First-principles data

Calculations on GaBAs2 [R3m] with r2SCAN+D3(BJ) yield a volume per atom of 18 Å³/atom.
Calculations on Cr7W [P2/m] with PW91 yield a volume per atom of 12 Å³/atom.
With PBE, we obtain for B2NP [P3m1] (-1% biaxial strain in the (11-20) plane) a volume per atom of 9 Å³/atom.
With LDA, we obtain for In5P2As2Sb [R3m] a volume per atom of 28 Å³/atom.
With PBE, we obtain for Cu2ScAlO4 [P-3m1] a volume per atom of 12 Å³/atom.
Calculations on ZnCd2STe2 [Imm2] (+1% biaxial strain in the (001) plane) with Stillinger-Weber (force field) yield a volume per atom of 29 Å³/atom.
With PBEsol, we obtain for ZnI2O6 [P21] (+0.75% biaxial strain in the (001) plane) a volume per atom of 14 Å³/atom.
Calculations on rock-salt silver monobromide (at 4 GPa) with r²SCAN yield a volume per atom of 22 Å³/atom. Experiment gives AgBr (Fm-3m) at ambient pressure a volume of 24.07 Å³/atom (diffraction).
Calculations on CrB-type yttrium monosilicide (-1.2% biaxial strain in the (100) plane) with MACE-MPA-0 (machine-learned potential) yield a volume per atom of 21 Å³/atom.
Calculations on α-tungstia [P4/nmm] with r²SCAN yield a volume per atom of 14 Å³/atom. Experimentally, it has a volume of 13.83 Å³/atom (diffraction).
With PBE+D3(BJ), we obtain for WTaSSe3 [P3m1] a volume per atom of 20 Å³/atom.
With MACE-MPA-0 (machine-learned potential), we obtain for ZrGeO4 [P-4m2] a volume per atom of 11 Å³/atom. Experimentally, ZrGeO4 (I41/a) has a volume of 10.41 Å³/atom (diffraction).
With LDA, we obtain for nickelous bromide [R-3m] a volume per atom of 22 Å³/atom. In the lab, it shows a volume of 24.21 Å³/atom (diffraction).
With PBE, we obtain for SnSi2O6 [C2] a volume per atom of 15 Å³/atom.
Calculations on Zr2NO [R-3m] (at 7.5 GPa) with PBEsol yield a volume per atom of 11 Å³/atom.
With PBEsol, we obtain for WTa4C5 [C2/m] a volume per atom of 11 Å³/atom.